r2SCAN+U+rVV10 run on VO5BH2 in P-1, No. 2 finished: magnetic moment = 0.00 μ_B/atom
r²SCAN run on praseodymium palladium oxide (Pr2PdO4) in I4/mmm, No. 139 (remark: 4f moments left out) finished: magnetic moment = 0.00 μ_B/atom
r2SCAN+rVV10 run on W7Mo4Tc2Pb in Cmcm finished: calculated E_g = 0.00 eV
r²SCAN run on Hf-Pt compound HfPt2 in Fm-3m, No. 225, (331) face finished: WF = 4.70 eV
r²SCAN run on Y6Hf12Ga4N9 in C2/m, (20-1) surface finished: surface energy γ = 2.24 J m⁻²
r2SCAN+rVV10 run on Ta32Se5S8 in C2/m, No. 12 finished: density = 13.52 g/cm^3, energy relative to the most stable decomposition products = 41 meV atom⁻¹, DOS(E_F) = 0.46 per eV per atom
r²SCAN run on hexagonal ditungsten trinitride finished: magnetic moment = 0.00 μ_B/atom
r2SCAN+rVV10 run on KBiO3 in Pn-3 finished: calculated E_g = 1.18 eV; vs expt.: KBiO3 (phase not stated): band gap = 2.04 eV
r²SCAN run on Sc-Zr-Ti-Al compound Sc4Zr2Ti3Al19 in Pmmm, No. 47 finished: elastic shear modulus = 77 GPa, elastic modulus (E) = 185 GPa
r²SCAN run on cubic lead titanate finished: K_0 = 193 GPa; vs expt.: PbTiO3 (tetragonal perovskite, P4mm): bulk modulus = 82.4 GPa (Birch-Murnaghan fit, K0' assumed 4.0, X-ray diffraction compression)
r²SCAN run on Sc-Rh-Ga compound Sc2RhGa in Fm-3m, No. 225, neutral Ga monovacancy finished: net magnetic moment of the vacancy supercell relative to the pristine supercell = 0.00 Bohr magnetons
r²SCAN run on Ac2LaBa2AsS4 in I4/mmm, No. 139 finished: calculated E_g = 0.00 eV
r²SCAN run on potassium platinum oxide (K3PtO4) in Pnnm, No. 58, (110) face finished: surface energy γ = 0.18 J m⁻²
r²SCAN run on GeO2 in C2/c finished: calculated E_g = 4.16 eV; vs expt.: GeO2 (rutile, P42/mnm): band gap = 4.68 eV (10 K, optical absorption)
r2SCAN+U run on Mg3NiO4 in Pm-3m, neutral O vacancy finished: net magnetic moment of the vacancy supercell relative to the pristine supercell = 0.00 Bohr magnetons
r²SCAN run on Pt2CuZn in P4/mmm finished: density = 15.61 g/cm^3, energy relative to the most stable decomposition products = 0 meV atom⁻¹, atomization energy per atom = 4.58 eV atom⁻¹, DOS(E_F) = 0.35 per eV per atom
r2SCAN+U run on MnGeO4 in Cmmm, No. 65 finished: magnetic moment = 0.00 μ_B/atom
r2SCAN, quasi-harmonic to first order run on RuZr3Ba24O31S in P4mm, No. 99 finished: r2SCAN-calculated average linear thermal expansivity at T = 300 K = 12.2 ppm/K, linear thermal expansivity α averaged from 300 K to 1000 K using the r2SCAN meta-GGA = 12.9 ppm/K, average Grüneisen parameter at 300 K (r2SCAN) = 1.51, (∂P/∂T)_V at 300 K (r2SCAN) = 2.68 MPa/K
r2SCAN+rVV10 run on thallium lead telluride (Tl4PbTe3) in I4/mcm, No. 140 finished: elastic shear modulus = 18 GPa, elastic modulus (E) = 46 GPa
r²SCAN run on Fe10Pt17Al3 in C2 finished: formation energy from the elements = -0.45 eV atom⁻¹
r²SCAN run on La-Ni-Zn compound LaNi2Zn3 in Pnma, No. 62, (201) face, no spin finished: surface energy γ = 1.15 J m⁻²
the study of adsorption in HSE06 (starting from r2SCAN's structures) run on Ga5O6(BO3) in Cmc21, (010) surface (remark: at this coverage) finished: hybrid-DFT (HSE06) adsorption energy for *H = 0.54 eV
r2SCAN+rVV10 run on FeSbS in P21/c, No. 14 finished: elastic shear modulus = 108 GPa, elastic modulus (E) = 255 GPa
r²SCAN run on LaB6H in P4/mmm finished: magnetic moment = 0.00 μ_B/atom